Computed values

[HLE17] Sr₂MnNbO₆ (Fm-3m, no. 225): net moment = 0.4 μB per atom
[DFT (r2SCAN)] Sb3Te4 (P63/m), on the lattice of Sb3Se4: calculated band gap = 0.0 eV
[HSE06+D3] S (P2₁/c, no. 14): lattice constant a = 10.80 Å, lattice constant b = 7.473 Å, lattice constant c = 16.26 Å, density = 1.898 g/cm³, mean distance to the nearest neighbour = 2.034 Å, β of the conventional cell = 129.7 ° [experiment: S (rhombic α, Fddd): density = 2.07 g/cm³ (293 K)]
[LAK] MoCo₃Si₄ (R3, no. 146) (remark: doubtful: it includes the strain energy of another functional's geometry): energy of formation = -0.1 eV per atom
[PBEsol+DMFT] NiCr₂SnO₆ (R3, no. 146), (11-20)-plane biaxial strain: -1.5%: largest lasting moment of a d shell in the paramagnet = 2.924 μB, largest instantaneous moment of a d shell = 3.060 μB
[PET-OMat-S (machine-learned potential)] Pt₅Sn₂ (P4/mmm, no. 123), +2% strain along [110], no Poisson relaxation: energy relative to the unstrained cell = 5.573 meV/atom, uniaxial stress, positive in tension = 4.710 GPa
[hybrid DFT (HSE06)] Sc₂Ni₉Ga (P4/mmm, no. 123), (001)-plane biaxial strain: +2.4% (remark: doubtful: the cells may be in different spin or electronic states, so their differences needn't come from the stated change): volume = 12 Å³ per atom
[MACE-MPA-0 (machine-learned potential)] IrCo₂Pt₂ (P4/n, no. 85): shear modulus (Hill average) = 110.8 GPa, Young's modulus (Hill average) = 290.7 GPa, elastic constant C11 = 401.5 GPa, elastic constant C12 = 183.8 GPa, elastic constant C13 = 201.7 GPa, elastic constant C33 = 338.2 GPa
[DFT (r2SCAN)] SnIn₂GeP₄ (Fmm2, no. 42): longest distance from Ge to its first shell of neighbours = 2.365 Å
[AK13] C30H18 (C2/c), at 4 GPa: hole mass (harmonic mean over directions) = 1.521 m_e
[DFT (PBEsol)] PtPd₇ (Cmmm, no. 65), [001] axis strained uniaxially by +1.5%: volume = 15 Å³ per atom
[hybrid DFT (HSE06)] RuCu2 (P-3m1), on the lattice of NiCu2: density of states within about 0.2 eV of the Fermi level = 0.436 states/eV per atom, mean Fermi velocity = 7.445 10⁵ m/s
[DFT-LDA] MoB (I41/amd): volume = 10 Å³ per atom [experiment: volume = 10.23 Å³/atom (diffraction)]
[r²SCAN+rVV10] TiSnPtS₆ (P-31c, no. 163): energy of formation = -0.8 eV per atom
[PET-OMAD-S (machine-learned potential)] RuPtP (F-43m, no. 216), (110)-plane biaxial strain: +1%: volume = 14 Å³ per atom
[vdW-DF-cx] Ta₂IrCo₃Ni₂ (Cmmm, no. 65): density of states within about 0.2 eV of the Fermi level = 0.677 states/eV per atom, spin polarisation near the Fermi level = -41.97 %, largest spin moment on one atom = 0.421 μB